Computed values

At the DFT (LDA) level, ordered MgS0.25Se0.75 in Pm, No. 6 shows a calculated widest gap near the Fermi level of 2.413 eV and a calculated gap between filled and empty levels of 2.413 eV. At the DFT-PBE level, ScInGaAlN4 in P2/m, No. 10 shows a calculated widest gap near the Fermi level of 1.830 eV and a calculated gap between filled and empty levels of 1.830 eV. At the SCAN level, CuPt-ordered Ga2PAs in R3m shows a calculated widest gap near the Fermi level of 0.980 eV and a calculated gap between filled and empty levels of 0.980 eV. When Ga2PAs (alloy, F-43m) is measured, the band gap is 2.0 eV (300 K). At the DFT-HSE06 level, a neutral oxygen vacancy defect (v_{O}) (site 4 of 4) in ordered Hf0.5Ti0.5O2 in P21, No. 4 (24-atom supercell) shows a calculated widest gap near the Fermi level of 3.469 eV and a calculated gap between filled and empty levels of 0.445 eV. Experiment gives Hf0.5Ti0.5O2 (orthorhombic, Pbcn) an optical gap of 3.42 eV (nanostructure, nanocrystalline sputtered film, allowed indirect transition, optical transmission). According to DFT-r2SCAN, Ga6P5As in P3m1, No. 156 has a calculated widest gap near the Fermi level of 1.617 eV and a calculated gap between filled and empty levels of 1.617 eV. At the DFT-HSE06 level, Ta2Br5Cl3 in Cm shows a calculated widest gap near the Fermi level of 1.870 eV and a calculated gap between filled and empty levels of 1.870 eV. At the PBE+D3(BJ) level, the cesium lead oxide Cs2PbO3 in Cmcm, No. 63 shows a calculated widest gap near the Fermi level of 1.662 eV and a calculated gap between filled and empty levels of 1.662 eV. According to DFT-r2SCAN, a neutral nitrogen vacancy defect (v_{N}) (site 8 of 8) in ordered Ge0.5Si2.5N4 in Pm, No. 6 (28-atom supercell) (remark: doubtful: the k-mesh, or the interpolation on it, may be too coarse) has a calculated widest gap near the Fermi level of 2.071 eV. At the PBEsol+D3 level, a neutral lead vacancy defect (v_{Pb}) (site 1 of 2) in KNaLi6Pb2O8 in P1, No. 1 (36-atom supercell) (remark: doubtful) shows a calculated widest gap near the Fermi level of 1.180 eV. According to DFT-PBEsol, ordered LiI0.875Br0.125 in Fmmm, No. 69 (close dopant pair) has a calculated widest gap near the Fermi level of 4.125 eV and a calculated gap between filled and empty levels of 4.125 eV. According to B3LYP, the copper indium aluminum oxide Cu2InAlO4 in P-3m1, No. 164 has a calculated widest gap near the Fermi level of 2.633 eV and a calculated gap between filled and empty levels of 2.633 eV. At the PBE0 level, a substitutional tantalum impurity at the niobium site (Ta_{Nb}) in niobium oxide NbO2 in I41/a, No. 88 (1 out of 8) shows a calculated widest gap near the Fermi level of 1.788 eV and a calculated gap between filled and empty levels of 1.536 eV. In experiments on NbO2 (distorted rutile, body-centred tetragonal, I41/a), the band gap is 0.88 eV (film, resistance versus temperature). At the r2SCAN+D4 level, a substitutional bismuth impurity at the tellurium site (Bi_{Te}) in NaCl-type BaTe (1 out of 16) shows a calculated widest gap near the Fermi level of 1.385 eV and a calculated gap between filled and empty levels of 0.000 eV. According to DFT-HSE06, a neutral oxygen vacancy defect (v_{O}) (next to 1 Ti and 2 Zr) in hafnium zirconium titanium oxide HfZr2TiO8 in C222, No. 21 (36-atom supercell) has a calculated widest gap near the Fermi level of 3.099 eV and a calculated gap between filled and empty levels of 1.536 eV. At the DFT-PBEsol level, a neutral zirconium vacancy defect (v_{Zr}) in polar orthorhombic ZrO2 (24-atom supercell) shows a calculated widest gap near the Fermi level of 3.475 eV and a calculated gap between filled and empty levels of 0.000 eV. In the lab, undoped ZrO2 (phase not stated) shows a band gap of 5.8 eV. At the DFT-PBE level, the neutral hydrogen interstitial (H_{i}) in spinel CdGa2O4 in Fd-3m, No. 227 (28-atom supercell) shows a calculated widest gap near the Fermi level of 1.459 eV and a calculated gap between filled and empty levels of 0.000 eV. In experiments on undoped CdGa2O4 (Fd-3m), the band gap is 3.5 eV (powder, diffuse reflectance). At the DFT-r2SCAN level, F substituting for O (site 1 of 4) in Mg4TiSiO8 in P3m1 (12.5% F) shows a calculated widest gap near the Fermi level of 4.547 eV and a calculated gap between filled and empty levels of 0.000 eV. At the DFT-PBEsol level, HgMgSe2 in P3m1 shows a calculated widest gap near the Fermi level of 0.219 eV and a calculated gap between filled and empty levels of 0.219 eV. At the PBE0 level, HfGeSi4N8 in Pm shows a calculated widest gap near the Fermi level of 4.912 eV and a calculated gap between filled and empty levels of 4.912 eV. According to HSE06@PBE, BaLiAgGeSe4 in I-4, No. 82 has a calculated widest gap near the Fermi level of 1.734 eV and a calculated gap between filled and empty levels of 1.734 eV. According to LAK, Si substituting for Ga in GaAlO3 in R3c (1 in 8) has a calculated widest gap near the Fermi level of 4.824 eV and a calculated gap between filled and empty levels of 0.000 eV. In experiments on GaAlO3 (alloy, R-3c), the band gap is 6.45 eV (film, XPS energy-loss onset). At the B3LYP level, a neutral sulfur vacancy defect (v_{S}) in ordered ZnS0.5Se0.5 in P-4m2, No. 115 (32-atom supercell) shows a calculated widest gap near the Fermi level of 2.898 eV and a calculated gap between filled and empty levels of 2.898 eV. According to DFT-PBE, a substitutional nickel impurity at the chromium site (Ni_{Cr}) in rhombohedral perovskite LaCrO3 (1 out of 6) has a calculated widest gap near the Fermi level of 0.841 eV and a calculated gap between filled and empty levels of 0.000 eV. Experiment gives undoped LaCrO3 (orthorhombic, Pnma) an optical gap of 3.4 eV (optical measurement). According to DFT-PBE, a substitutional molybdenum impurity at the niobium site (Mo_{Nb}) in tantalum niobium oxide TaNbO5 in Pm, No. 6 (1 out of 4) (remark: doubtful: the moment doesn't fit the electron count, so bands are partly filled on this k-mesh) has a calculated widest gap near the Fermi level of 1.292 eV and a calculated gap between filled and empty levels of 0.000 eV.